According to DFT (PBEsol), Al3GaO6 in Cm (ε_biax = -4.5% in the (010) plane) has a conduction-band effective mass of 0.36 mₑ.

According to PET-OMAD-S+D3(BJ) (machine-learned potential), CdSnS2 in R3m has an elastic stiffness c44 of 12.97 GPa and a Hill-averaged Poisson ratio of 0.344.

At the DFT (PBE) level, GeO2 in I41/amd shows a computed energy gap of 2.44 eV. As measured, GeO2 (rutile, P42/mnm) has an optical gap of 5.35 eV (direct-allowed transition).

At the DFT (PBE) level, In5Ga2P4As3 in R3m (ε_biax = +2% in the (11-20) plane) shows a strain energy per atom of 7.129 meV per atom and an average in-plane stress (tensile positive) of 2.196 GPa.

At the PET-OMAD-S (machine-learned potential) level, WSeO6 in P4/mmm shows a compression modulus of 160 GPa.

At the r2SCAN meta-GGA level, Cd3Zn2Se5 in R3m (+0.5% biaxial strain in the (11-20) plane) shows an atomic volume of 26.5 Å^3/atom.

At the DFT (PBEsol) level, half-Heusler TiCoSb in F-43m (biaxially strained by -3% in the (111) plane, cell otherwise fixed) (remark: without LO-TO splitting) shows a highest optical phonon frequency at Γ of 300 cm⁻¹. Experimentally, unstrained TiCoSb (half-Heusler, F-43m) has a highest zone-centre phonon of 264 cm⁻¹ (300 K, Raman spectroscopy).

According to r²SCAN+rVV10, In2B3N3As2 in R3m (remark: doubtful) has a N(E) within ~0.2 eV of EF of 0.139 states/eV per atom.

According to DFT (PBEsol), SnPbSeTe in P21/m (ε_biax = +1.2% in the (100) plane) has an average in-plane stress (tensile positive) of 1.026 GPa.

According to GFN1-xTB (tight binding), PdNi3Si4 in Pm (biaxially strained by +2% in the (100) plane, cell otherwise fixed) (remark: doubtful: it relaxed to a cell whose proportions differ from the given one's by over 8%) has a strain energy per atom of 7.196 meV per atom and an average in-plane stress (tensile positive) of 3.525 GPa.

According to DFT-LDA, GaAs in P63/mmc has a compression modulus of 84 GPa. Measurements on GaAs (zincblende, F-43m) find a bulk modulus of 75.5 GPa (300 K).

According to r2SCAN meta-GGA, a sheet of TiBr2 has a computed minimum direct band gap of 0.477 eV.

According to MACE-MPA-0 (machine-learned potential), TiSnSi2O8 in Pm has a lowest zone-center optical phonon frequency (negative if imaginary) of 118.1 cm⁻¹.

At the DFT (PBE) level, HfZrSi2 in Pmc21 (ε_biax = +0.8% in the (010) plane) shows a lattice parameter a of 3.828 Å, a lattice constant b of 5.264 Å, a lattice constant c of 7.017 Å, a calculated density of 7.655 g/cc, a mean NN distance of 2.609 Å and a shortest Hf nearest-neighbour distance of 2.734 Å.

According to rVV10, WMoTe4 in P-6m2 has a shear modulus (VRH average) of 27.75 GPa, an E_VRH of 67.77 GPa, an elastic stiffness c11 of 117.3 GPa, an elastic stiffness c12 of 28.57 GPa and an elastic stiffness c13 of 14.25 GPa.

At the r2SCAN meta-GGA level, Cd6HgSeTe6 in Cm shows a conduction-band effective mass of 0.07 mₑ.

According to PBE+U, SnMn3O7 in P21/m has a largest atomic spin magnetic moment of 3.940 Bohr magnetons.

At the HSE06@PBE level, Ge3N4 in I-43d shows a computed energy gap of 2.98 eV.

At the HSE06@PBE level, InAlP2 in P-4m2 shows a computed minimum direct band gap of 2.516 eV. As measured, Al0.5In0.5P (alloy, F-43m) has a smallest direct gap of 2.69 eV (film, 5 K).

According to r2SCAN meta-GGA, In6PAs5 in P3m1 (ε_biax = +2.4% in the (0001) plane) (remark: without LO-TO splitting) has a highest optical phonon frequency at Γ of 309 cm⁻¹.

At the PET-OMat-S (machine-learned potential) level, MgHg4S5 in I-4m2 shows a lowest zone-center optical phonon frequency (negative if imaginary) of 26.34 cm⁻¹.

At the GW (G0W0 from PBEsol) level, AlB3N4 in P-43m (+4.5% uniaxial strain along [111]) shows a computed minimum direct band gap of 4.928 eV.

According to DFT (PBE), NdCrGe3 in P63/mmc has an E_form of -0.39 eV per atom.

According to HSE06@PBE, Sn3GeSi2N8 in Pm (pressure: 6 GPa) (remark: doubtful: the cell may not be fully relaxed) has a computed energy gap of 2.66 eV.